* LiMnAs (space group P4/nmm), lattice parameters set to CrMnAs values: LDA calculated VBM–CBM gap 0.00 eV
* MgCdZn4O6 (space group Cm): r2SCAN volume per atom 12.5 Å3/atom
* AuPb (space group P21/m), lattice parameters set to AuSn values: LDA (VWN) density of states within about 0.2 eV of the Fermi energy 0.368 states/eV per atom, mean Fermi speed 9.608 10⁵ m/s
* sulfur (S) (space group Cmcm), pressurized to 6 GPa: r2SCAN conduction-band effective mass 0.47 m_e
* Al3Sb2As (space group Cmcm), under uniaxial strain of -1.2% in the [001] direction: PBEsol density of states within about 0.4 eV of the Fermi energy 0.340 states/eV per atom, E_strain 0.706 meV atom⁻¹, axial stress under uniaxial loading (tensile positive) -0.946 GPa
* Co3Ag2Cu2 (space group Cm), at 5 GPa: PBEsol volume per atom 12.2 Å3/atom
* Ba2SrIn2As4 (space group C2/m), under biaxial strain of +2.4% in the (001) plane: WC (remark: doubtful: the gap is so narrow that the bands may be crossed or inverted) calculated VBM–CBM gap 0.02 eV
* Y2CoGa8 (space group P4/mmm): MACE-MPA-0 (machine-learned potential) heat of formation -0.50 eV per atom
* Np2Pt2Tl (space group P4/mbm): r2SCAN (remark: not the ground state) density of states within about 0.2 eV of the Fermi energy 1.969 states/eV per atom, near-EF spin polarization 76.26 %, maximum spin magnetic moment on a single atom 3.699 μB
* ZrRuFeSi (space group F-43m): PBEsol heat of formation -0.63 eV per atom
* IrNi5 (space group P-62m), pressurized to 16 GPa: HSEsol (remark: doubtful: the cell isn't fully relaxed) calculated VBM–CBM gap 0.00 eV
* LaAu (space group Pm-3m): r2SCAN heat of formation -0.86 eV per atom
* Ta2O5 (space group C2/m), -2.25% biaxial strain in the (010) plane: PBEsol volume per atom 17.5 Å3/atom [measured: unstrained Ta2O5 (Pmmm): volume = 12.73 Å³/atom (diffraction)]
* AuBi (space group P63/mmc): PET-OMat-S (machine-learned potential) volume per atom 26.3 Å3/atom
* AgTi7 (space group Fm-3m): revTPSS density of states within about 0.2 eV of the Fermi energy 1.886 states/eV per atom
* iron(II) sulfide (FeS) (space group P63/mmc): PBEsol density of states within about 0.2 eV of the Fermi energy 1.065 states/eV per atom, mean Fermi speed 2.510 10⁵ m/s